Computed values

- ordered PbS0.5Se0.5 (R-3m): rev-vdW-DF2 volume per atom 27.9 Å3/atom
- indium gallium nitride (InGa2N3) (Imm2): rev-vdW-DF2 volume per atom 13.1 Å3/atom
- intermetallic MoCoNi2 (F-43m): SevenNet-l3i5 (machine-learned potential) volume per atom 12.0 Å3/atom
- lead silicide (PbSi5) (P3m1), under uniaxial strain of +1.2% in the [0001] direction: PBEsol volume per atom 22.8 Å3/atom
- scandium indium gallium nitride (Sc2In3GaN6) (P4mm): PET-OMAD-S (machine-learned potential) volume per atom 11.7 Å3/atom
- ordered ZnTe0.5Se0.5 (P3m1): r2SCAN volume per atom 25.7 Å3/atom
- scandium iron germanide (ScFe6Ge6) (P6/mmm), FM: PBE volume per atom 13.8 Å3/atom [lab value: ScFe6Ge6 (P6/mmm): volume = 13.66 Å³/atom (diffraction)]
- manganese copper vanadium oxide (MnCuV2O7) (C2): PBE volume per atom 12.8 Å3/atom
- intermetallic AgCu2Al (Imm2), under uniaxial strain of -2.4% in the [001] direction: EAM (force field) volume per atom 14.7 Å3/atom
- ReS2Se2Sn (P3m1), -2% (0001) biaxial strain: r2SCAN+D3(BJ) volume per atom 20.8 Å3/atom
- ordered Mg0.5Cd0.5S (P3m1), under uniaxial strain of +1.5% in the [11-20] direction: PBE+D4 volume per atom 23.8 Å3/atom
- Ca2Ge3H2Zn (Pm), -0.8% (100) biaxial strain: PET-OMat-S (machine-learned potential) volume per atom 17.7 Å3/atom
- La2Zn17 (R-3m), +0.75% uniaxial strain along [1-100]: PBE volume per atom 17.0 Å3/atom [lab value: unstrained La2Zn17 (R-3m): volume = 16.89 Å³/atom (diffraction)]
- AlB2P3 (P3m1), +1% uniaxial strain along [0001]: PBE volume per atom 14.6 Å3/atom
- 6H-silicon carbide (P63mc), initial symmetry P63mc: PBEsol volume per atom 10.4 Å3/atom [lab value: volume = 10.36 Å³/atom (6-layer polytype, diffraction)]
- nickel cobalt selenide (NiCo2Se4) (Fd-3m): PBEsol volume per atom 16.4 Å3/atom
- Cd2SSe (C2): Stillinger-Weber (force field) volume per atom 26.2 Å3/atom
- Zn5SSe3Te (Imm2), +3% biaxial strain in the (001) plane: PBEsol volume per atom 23.3 Å3/atom
- W (Im-3m), -1.5% biaxial strain in the (110) plane: GFN1-xTB (tight binding) volume per atom 16.8 Å3/atom [lab value: unstrained W (Im-3m): volume = 15.85 Å³/atom (298 K, diffraction)]
- ordered InP0.25As0.75 (I-42m): MACE-MPA-0 (machine-learned potential) volume per atom 28.8 Å3/atom
- beta-LiPb, under uniaxial strain of -2.4% in the [110] direction: revPBE volume per atom 23.4 Å3/atom [lab value: unstrained LiPb (Pm-3m): volume = 21.84 Å³/atom (diffraction)]
- KZn4SbO3 (P-6m2): PBE volume per atom 18.6 Å3/atom
- PrBiTe2Cl2 (P4mm), +1% uniaxial strain along [110]: PBE+D3(BJ) volume per atom 27.5 Å3/atom
- Fe (Fm-3m), +1.6% biaxial strain in the (001) plane: PET-OMAD-S (machine-learned potential) volume per atom 10.0 Å3/atom [lab value: unstrained Fe (Im-3m): volume = 11.70 Å³/atom (8 K, diffraction)]